Formula	Space group	Method	Remark	E_form [eV per atom]	measured
Ge₉Si	Imm2	PBE	-	0.01	-
CdCu₃O₄	P3m1	PW91	doubtful	-0.61	-
HfTaFe₄	P6₃mc	PBEsol	doubtful: it includes the strain energy of another functional's geometry	-0.26	-
InPO4	P3121	r²SCAN	doubtful: it includes the strain energy of another functional's geometry	-2.20	-
willemite-II Si₃N₄	-	PET-MAD-S 1.6 (machine-learned potential)	-	-1.21	Si3N4 (β, P63): formation enthalpy = -827.8 kJ/mol
Li₂C₃	C2/m	SevenNet-l3i5 (machine-learned potential)	-	0.21	-
TaSi₅C₃Ge₃	Cm	r²SCAN	-	0.20	-
NbP	I4₁md	AM05	-	-1.11	-
Sr2HfTiO6	Fm-3m	SevenNet-0 (machine-learned potential)	-	-3.29	-
cubic perovskite YAlO3	Pm-3m	PBEsol	-	-3.28	YAlO3 (perovskite, Pnma): formation enthalpy = -1813.4 kJ/mol, or -3.7589 eV/atom (298 K)
WMoS4	P-6m2	PBEsol	doubtful: it includes the strain energy of another functional's geometry	-0.96	-
Zr2P	P-62m	SevenNet-0 (machine-learned potential)	-	-1.04	-
WC-type MoN	-	MACE-MPA-0 (machine-learned potential)	-	-0.39	MoN (phase not stated): formation enthalpy = -17 kcal/mol
ReSSe	P-6m2	PBE+D3(BJ)	-	-0.26	-
Sr₂HfNbO₆	P4/mmm	PBE	doubtful: it includes the strain energy of another functional's geometry	-3.10	-
HoNiGa4	Cmcm	PBE	-	-0.53	-
Pt₂WGa	Fm-3m	WC	-	0.00	-
PtPdNiSi	Pmc2₁	PBEsol	-	-0.36	-
Ge2V2Te5	P3m1	PET-OMat-S (machine-learned potential)	doubtful: it includes the strain energy of another functional's geometry	-0.13	-
KTlCl₂	P-3m1	MACE-MPA-0 (machine-learned potential)	-	-1.57	-
Mo₂SiN	P4/mmm	PET-OMat-S (machine-learned potential)	-	0.44	-
HfSiO4	Ima2	PBE	-	-3.00	HfSiO4 (I41/amd): formation enthalpy = -2050 kJ/mol (powder, 298 K, drop solution calorimetry)
Mg₂TlZn	F-43m	PET-MAD-S 1.6 (machine-learned potential)	-	0.11	-
AgAl	Cmmm	PBE	-	0.00	-